Compound, Space group, Case, lab value, Functional, Calculated band gap [eV]
RuFeP4, P2/m, +1% biaxial strain in the (001) plane, -, HSE06, 1.09
La8IrRuZn6, Cmmm, -, -, OFR2, 0.00
Pu2Rh2In, P4/mbm, [100] axis strained uniaxially by +2.4%, -, PBEsol, 0.00
La2Ni4Sb2CN, C2/m, "under uniaxial strain of +1.5% in the [010] direction, other dimensions fixed", -, HSE06, 0.00
Ir3CuAl6, P3m1, -1% (0001) biaxial strain, -, PBEsol, 0.00
CuAlSiTe4, I-4, -3% biaxial strain in the (001) plane, -, LDA, 0.87
HfTiNbSn, P4mm, -0.8% (001) biaxial strain, -, HISS, 0.00
In3Ga2AlP6, Pm, "[010], [100] shear strain component = +6.75%", -, rSCAN, 1.28
In4Ga2Se5S, P3m1, [1-100] axis strained uniaxially by +1.2%, -, B3PW91, 1.43
K2LiGaF6, Fm-3m, external pressure of 10 GPa, -, revPBE0, 10.55
Cs2AgRhCl6, Fm-3m, -, -, HSE06, 2.30
Zr2TiS3Se3, R3, "+1% uniaxial strain along [11-20], other dimensions held", -, rev-vdW-DF2, 0.16
C8H12O4, P-1, -, -, HSE06+D3, 5.03
LiSn2Cl5, P1, -, -, r2SCAN, 2.72
Pt3ZrTeSe7, P3m1, external pressure of 1.5 GPa, -, HSE06+D3(BJ), 0.00
Au7Cu2In2, Immm, +3% (001) biaxial strain, -, r2SCAN, 0.00
Au2Al, P63/mmc, -, "Au2Al (phase not stated): band gap = 0 eV (metallic, no gap)", WC, 0.00
Y9Al3SO2, P-3m1, [0001] axis strained uniaxially by +1.5%, -, PBEsol, 0.00
LuAgMo2O8, P-3m1, external pressure of 10 GPa, "LuAgMo2O8 (scheelite-type, I41/a) at ambient pressure: band gap = 3.08 eV", r2SCAN, 2.93
HfTi3Si2, Fmm2, -, -, LDA, 0.00
TiBi2FeO6, R-3, -, -, PBEsol, 0.00
Hf2S2SeTe, P21/m, -, -, PBEsol, 0.00
LuNb2Al4, I4/mmm, +1% (001) biaxial strain, -, r2SCAN, 0.00
C4H3BrN2, P21/c, external pressure of 6 GPa, -, HSE06+D3(BJ), 4.05
Nb4GaC3, P63/mmc, +0.8% (0001) biaxial strain, -, r2SCAN, 0.00
TlSbF4, C2, -, -, PBEsol, 3.95
MgTe, F-43m, [111] axis strained uniaxially by -1.5%, "unstrained MgTe (zincblende, F-43m): band gap = 3.4 eV (direct, low temperature)", LDA, 2.33
La2SnO2, I4/mmm, -, -, r2SCAN, 0.00
SbTe, Fm-3m, -, -, vdW-DF3-opt2, 0.00
γ-GaSe, R3m, -, "band gap = 2.01 eV (295 K, photoluminescence peak)", HSE06+D3, 1.89
Mg2GeSe4, Fd-3m, +0.75% (001) biaxial strain, "unstrained Mg2GeSe4 (orthorhombic, Pnma): band gap = 2.02 eV (single crystal)", HSE06, 0.19
chalcopyrite MgSiP2, I-42d, -, band gap = 2.03 eV (chalcopyrite), r2SCAN, 1.62